Simulation summary

SrLiFeO3 in P2/m, No. 10 by DFT-PBEsol → avg. NN distance at the Li site (2 neighbors) 1.880 Å
cubic CsO4Cl, [110] axis strained uniaxially by +1% by PBE+D3(BJ) (remark: doubtful) → directionally averaged hole effective mass (harmonic mean) 4.246 m₀
purple plague (AuAl2) in Fm-3m, No. 225, [111] axis strained uniaxially by -1% by LAK → volume per atom 18 Å^3/atom; vs experiment: unstrained AuAl2 (Fm-3m): volume 18.00 Å³/atom (diffraction)
Sc2GaAlO6 in Cm, No. 8 by optB88-vdW → electron band mass 0.61 m₀
Nb2CN in Imm2, No. 44 by DFT-PBE → a-axis lattice constant 3.007 Å, unit cell dimension b 5.735 Å, c-axis length 5.209 Å, density 7.832 g/cc, mean NN distance 2.233 Å, distance from carbon to the closest atom in its first coordination shell 2.240 Å
ordered W0.5Mo0.5Se2 in P-3m1, No. 164 by rev-vdW-DF2 → a-axis lattice constant 3.303 Å, c-axis length 26.11 Å, density 8.020 g/cc, mean NN distance 2.543 Å, distance from molybdenum to the closest atom in its first coordination shell 2.539 Å, largest Mo–ligand distance in the first coordination shell 2.540 Å
Ta2NbC3 in P-6, No. 174 by PET-OMat-S (machine-learned potential) (remark: without LO-TO splitting) → highest Γ-point phonon frequency 747 1/cm
CoCu3 in Cmmm, No. 65, [100] axis strained uniaxially by +2% by MEAM (force field) → E(ε) − E(0) 2.130 meV per atom, uniaxial stress (tension positive) 2.792 GPa
TaMo3S8 in Imm2, No. 44, +1.5% equibiaxial strain in (010) by r2SCAN+D3(BJ) → a-axis lattice constant 3.262 Å, unit cell dimension b 24.28 Å, c-axis length 5.653 Å, density 5.380 g/cc, mean NN distance 2.422 Å, distance from molybdenum to the closest atom in its first coordination shell 2.419 Å
C15 NbCo2, -1% equibiaxial strain in (001) by DFT-PBE → density of states within about 0.2 eV of the Fermi energy 1.623 states/eV per atom, E(ε) − E(0) 3.176 meV per atom, average in-plane stress (tensile positive) -3.829 GPa
MgCl2 in P-4m2, No. 115 by PBE+D3(BJ) → lowest optical-branch frequency at the BZ center (negative for an imaginary mode) 86.75 1/cm, mean high-frequency relative permittivity 2.567, mean long-wavelength refractive index 1.602, double refraction (ne − no) -0.018; vs experiment: MgCl2 (hexagonal): refractive index 1.59 (at 589 nm, lower of two listed values)
InAlO3 in R-3c, No. 167 by DFT-PBE → calculated min. direct gap 1.976 eV
Ti2MnFe in P4/mmm, No. 123 by MACE-MPA-0 (machine-learned potential) → incompressibility 178 GPa
TiO2 in P3221, No. 154 by PBE0 → calculated min. direct gap 5.853 eV; vs experiment: TiO2 (anatase, I41/amd): smallest direct gap 3.5 eV
WMo6CrN8 in Pm, No. 6 by PET-OMat-S (machine-learned potential) → volume per atom 10 Å^3/atom
PbSiGe in Cm, No. 8 by DFT (LDA) → density of states within about 0.2 eV of the Fermi energy 0.123 states/eV per atom
gray As in R-3m, No. 166 by DFT-PBE → volume per atom 23 Å^3/atom; vs experiment: volume 21.33 Å³/atom (78 K, diffraction)
CoAu2Cu3 in P2/m, No. 10, +1% equibiaxial strain in (001) by PET-OMat-S (machine-learned potential) → volume per atom 14 Å^3/atom
CoSc2SnO6 in P-6m2, No. 187 by DFT-PBEsol → enthalpy of formation -2.3 eV/atom
Ba2SrTi3O9 in P-3m1, No. 164 by MACE-MPA-0+D3(BJ) (machine-learned potential) → lowest optical-branch frequency at the BZ center (negative for an imaginary mode) -161.1 1/cm
Lu2Si2O7 in Fd-3m, No. 227, +1% strain along [110], no Poisson relaxation by DFT (r2SCAN) → calculated Eg 5.7 eV; vs experiment: unstrained Lu2Si2O7 (C2/m): optical gap 7.15 eV (10 K, exciton peak in synchrotron VUV luminescence excitation)
BN in P-6m2, No. 187, external pressure of 2 GPa by r2SCAN+rVV10 → volume per atom 8 Å^3/atom; vs experiment: BN (F-43m) at ambient pressure: volume 5.91 Å³/atom (diffraction)
alpha-quartz GeO2 by hybrid DFT (HSE06) → calculated Eg 5.1 eV; vs experiment: band gap 6.6 eV (hexagonal, quartz type)
MnFe2Ni in P4mm, No. 99 by DFT (LDA) (remark: doubtful) → density of states within about 0.2 eV of the Fermi energy 1.237 states/eV per atom, mean Fermi speed 2.643 10⁵ m/s, electron spin polarization in an energy window around EF 23.01 %, highest spin moment of any atom 2.077 Bohr magnetons
In3AsSb2 in Imm2, No. 44, [100] axis strained uniaxially by -1.5% by DFT-PBE → a-axis lattice constant 4.529 Å, unit cell dimension b 13.77 Å, c-axis length 6.514 Å, density 5.418 g/cc, mean NN distance 2.742 Å, distance from indium to the closest atom in its first coordination shell 2.683 Å
SiGe2P4 in P21/m by DFT (r2SCAN) → enthalpy of formation 0.2 eV/atom
CoPdNi2 in R3m, No. 160 by MACE-MPA-0 (machine-learned potential) → volume per atom 12 Å^3/atom
2H-ScCuO2 in P63/mmc, No. 194, -1.2% equibiaxial strain in (10-10) by optB88-vdW → calculated min. direct gap 2.457 eV; vs experiment: unstrained ScCuO2 (3-layer polytype, R-3m): optical gap 3.88 eV (powder, UV-vis absorption spectra)
PbSnTe2 in P4/mmm, No. 123 by r2SCAN+SOC → enthalpy of formation -0.3 eV/atom
Cr3P in I-42m, No. 121 by DFT-PBE → volume per atom 11 Å^3/atom
FeCo2Ni3 in C2/m, No. 12, external pressure of 10 GPa by DFT (LDA) → magnetic moment per atom 1.2 Bohr magnetons per atom
Ti7NbN8 in C2/m, +2% uniaxial strain along [100] by DFT-PBEsol → largest N–ligand distance in the first coordination shell 2.172 Å, mean ε_trans -0.540 %